DFT (r2SCAN) predicts that Hf3NbGa2N2 in P3m1 has a volume per atom of 15.1 Å3/atom. DFT (PBEsol) gives GeSiS2Se2 in C2 a volume per atom of 24.4 Å3/atom. rMS-RPBEl gives Mg4STe3 in Cm a volume per atom of 31.7 Å3/atom. In the lab, ZrP (Fm-3m) shows a volume of 18.30 Å³/atom (diffraction). DFT-LDA gives TiP-type zirconium monophosphide a volume per atom of 17.9 Å3/atom. WC predicts that Lu2RuNi3 in R-3m (-3.6% biaxial strain in the (10-10) plane) has a volume per atom of 14.2 Å3/atom. MACE-MPA-0 (machine-learned potential) predicts that ordered Cd0.25Zn0.75Te in Pm has a volume per atom of 31.5 Å3/atom. DFT (r2SCAN) gives Mg3ZnAg2 in P4/mmm a volume per atom of 17.8 Å3/atom. DFT (PBEsol) predicts that SnSi3Ge6 in Cm has a volume per atom of 22.9 Å3/atom. In experiments on InN (P63mc), the volume is 15.39 Å³/atom (diffraction). MS0 predicts that InN in F-43m has a volume per atom of 15.7 Å3/atom. DFT (PBEsol) gives Mn2CoZn in P4mm (+0.75% biaxial strain in the (100) plane) (remark: doubtful) a volume per atom of 11.4 Å3/atom. rVV10 predicts that InGaSSe in P63mc has a volume per atom of 26.5 Å3/atom. hybrid DFT (HSE06) gives ordered ZnZr0.5Ti0.5 in P4mm a volume per atom of 17.4 Å3/atom. r²SCAN-L predicts that Mo2Al in I4/mmm has a volume per atom of 15.5 Å3/atom. PET-OMat-S (machine-learned potential) predicts that Ta3Nb5Au2 in Amm2 has a volume per atom of 18.1 Å3/atom. r²SCAN0 gives RbKTl2Cl4 in P2/m a volume per atom of 33.5 Å3/atom. In the lab, AgSbF6 (Ia-3) at ambient pressure shows a volume of 14.93 Å³/atom (diffraction). PET-MAD-S 1.6 (machine-learned potential) predicts that AgSbF6 in R-3 (at 12 GPa) has a volume per atom of 12.0 Å3/atom. BEEF-vdW gives BiIn2LaTe6 in Cm a volume per atom of 37.5 Å3/atom. DFT (PBEsol) gives NaCu2VSe4 in P-42m a volume per atom of 26.8 Å3/atom. HSE12 predicts that ReRuRhGe in F-43m has a volume per atom of 14.0 Å3/atom. DFT (r2SCAN) predicts that zinc-blende gallium antimonide in F-43m (+1.2% biaxial strain in the (111) plane) has a volume per atom of 29.4 Å3/atom. hybrid DFT (HSE06) gives half-Heusler ZrRuTe (+1.6% uniaxial strain along [111]) a volume per atom of 20.5 Å3/atom. WC predicts that Ba3MgN in Pm-3m has a volume per atom of 35.2 Å3/atom. In the lab, SiO2 (C2/c) shows a volume of 11.45 Å³/atom (diffraction). vdW-DF3-opt1 gives coesite (silicon dioxide) a volume per atom of 11.5 Å3/atom. DFT (r2SCAN) gives MgScAu2 in P6_3/mmc a volume per atom of 19.2 Å3/atom.